{"compound": "LuV₂Si₂C", "space_group": "P4/mmm", "method": "r2SCAN", "remark": "the magnetic order is undecided", "site magnetic moment (max.) [μ_B]": 0.24, "saturation magnetization [T]": 0.00, "unsigned degree of spin polarisation at EF [%]": 0.0, "lowest energy among non-FM spin configurations, referenced to FM [meV per magnetic atom]": -3.8}
{"compound": "Cr₇O₁₂", "space_group": "P312", "method": "r2SCAN+U", "formation energy from the elements [eV/atom]": -2.15}
{"compound": "Ca₂MgMoO₆", "space_group": "P2₁/c", "method": "r2SCAN", "r2SCAN electronic dielectric constant": 4.46}
{"compound": "Sr₃Bi₂Mn₂O₉", "space_group": "Fmm2", "method": "r2SCAN", "remark": "the magnetic order is undecided", "magnetic moment per atom [μ_B/atom]": 0.47}
{"compound": "TiWC2", "space_group": "P63/mmc", "method": "r2SCAN", "formation energy from the elements [eV/atom]": -0.38}
{"compound": "YPtIn2", "space_group": "Cmcm", "method": "r2SCAN", "magnetic moment per atom [μ_B/atom]": 0.00}
{"compound": "Ag₁₇Te₂", "space_group": "P3̄", "system": "no spin", "method": "r2SCAN+rVV10", "V/N [Å³ per atom]": 19.5}
{"compound": "Rb₂LiCuO₂", "space_group": "I4/mmm", "method": "r2SCAN", "magnetic moment per atom [μ_B/atom]": 0.00}
{"compound": "U9Si2C8", "space_group": "I4/mmm", "method": "PBE", "V/N [Å³ per atom]": 15.5}
{"compound": "AuTiF6", "space_group": "Cmmm", "method": "r2SCAN", "magnetic moment per atom [μ_B/atom]": 0.00}
{"compound": "chalcopyrite copper aluminum disulfide", "space_group": "I4̄2d", "method": "DD-RSH-CAM with spin-orbit coupling", "calculated E_gap [eV]": 3.97, "measured": "band gap 3.5 eV (optical absorption and thermoreflectance)"}
{"compound": "Pd₂VSn", "space_group": "I4/mmm", "method": "r2SCAN", "calculated density [g/cm3]": 9.78, "cohesive energy (E_coh) [eV/atom]": 4.43, "Fermi-level density of states [per eV per atom]": 0.533}
{"compound": "orthorhombic gadolinium aluminate", "method": "PBE", "site magnetic moment (max.) [μ_B]": 6.80, "saturation magnetization [T]": 0.00, "lowest energy among non-FM spin configurations, referenced to FM [meV per magnetic atom]": -4, "measured": "ordered moment 6.1 μB (for Gd, below 0.83 of the Néel temperature, neutron diffraction)"}
{"compound": "Ru₃ZnSi₂", "space_group": "P4/mmm", "method": "r2SCAN", "magnetic moment per atom [μ_B/atom]": 0.00}
{"compound": "Al₃PSe₃", "space_group": "Cm", "method": "a fit to the RPA's screening (on r2SCAN's bands)", "range-separation parameter μ [Å⁻¹]": 1.19}
{"compound": "Mo₃Ni₃BP₂", "space_group": "P6̄2m", "method": "r2SCAN", "shear modulus μ [GPa]": 103, "Young's modulus [GPa]": 275}
{"compound": "MnAgAu", "space_group": "Pnma", "system": "transition: Curie", "method": "PBE force theorem, mean field", "mean-field TC from force-theorem exchange parameters [K]": 879}
{"compound": "Zr₃Be₄Si₂", "space_group": "P6̄2m", "method": "r2SCAN", "calculated density [g/cm3]": 4.74, "cohesive energy (E_coh) [eV/atom]": 5.23, "Fermi-level density of states [per eV per atom]": 0.325}
{"compound": "barium aluminosilicate (BaAl₂Si₂O₈)", "space_group": "P3̄", "method": "HSE06", "calculated E_gap [eV]": 6.71}
{"compound": "Be₂(BO₃)Br", "space_group": "P3", "method": "HSE06", "calculated minimum direct energy gap [eV]": 5.65}
{"compound": "Cs₃Pt₂Au₂Ga", "space_group": "Pmmn", "method": "r2SCAN", "calculated E_gap [eV]": 0.00}
{"compound": "RbNbO3", "space_group": "P4mm", "method": "HSE06", "calculated E_gap [eV]": 2.87}
{"compound": "α-manganese sulfide", "space_group": "Fm3̄m", "method": "PBE", "calculated density [g/cm3]": 4.05, "cohesive energy (E_coh) [eV/atom]": 3.90, "measured": "density 4 g/cm³ (green form), cohesive energy 185 kcal/mol, or 4.01 eV per atom (six-coordinate structure)"}
{"compound": "BaThOs₄P₄", "space_group": "P4/mmm", "method": "r2SCAN", "formation energy from the elements [eV/atom]": -0.78}
{"compound": "Rb₂MnGaO₄", "space_group": "I4̄", "method": "PBE", "calculated minimum direct energy gap [eV]": 0.85}
{"compound": "Co₃H", "space_group": "Immm", "method": "r2SCAN", "site magnetic moment (max.) [μ_B]": 1.76, "saturation magnetization [T]": 1.76, "unsigned degree of spin polarisation at EF [%]": 79, "lowest energy among non-FM spin configurations, referenced to FM [meV per magnetic atom]": 172}
{"compound": "Sr₂MnO₃Cl", "space_group": "P4/nmm", "method": "PBE", "calculated density [g/cm3]": 4.57, "energy relative to competing phases [meV per atom]": 8, "cohesive energy (E_coh) [eV/atom]": 4.96, "Fermi-level density of states [per eV per atom]": 0.16}
{"compound": "K₂TiS₃", "space_group": "Cmcm", "method": "HSEsol", "formation energy from the elements [eV/atom]": -1.52}
{"compound": "sodium sulfide (Na₂S)", "space_group": "P6₃/mmc", "method": "HSE06", "calculated minimum direct energy gap [eV]": 2.74, "calculated density [g/cm3]": 2.13, "energy relative to competing phases [meV per atom]": 106, "measured": "Na2S (Fm-3m): density 1.86 g/cm³ (printed as specific gravity)"}
{"compound": "K2AuOI", "space_group": "Pmma", "method": "HSE06", "calculated minimum direct energy gap [eV]": 3.50}
{"compound": "La₂MgHfO₆", "space_group": "I4/m", "method": "PBE", "magnetic moment per atom [μ_B/atom]": 0.00}
{"compound": "manganese bismuth selenide (Bi₂MnSe₄)", "space_group": "C2/m", "method": "r2SCAN+rVV10", "V/N [Å³ per atom]": 26.4}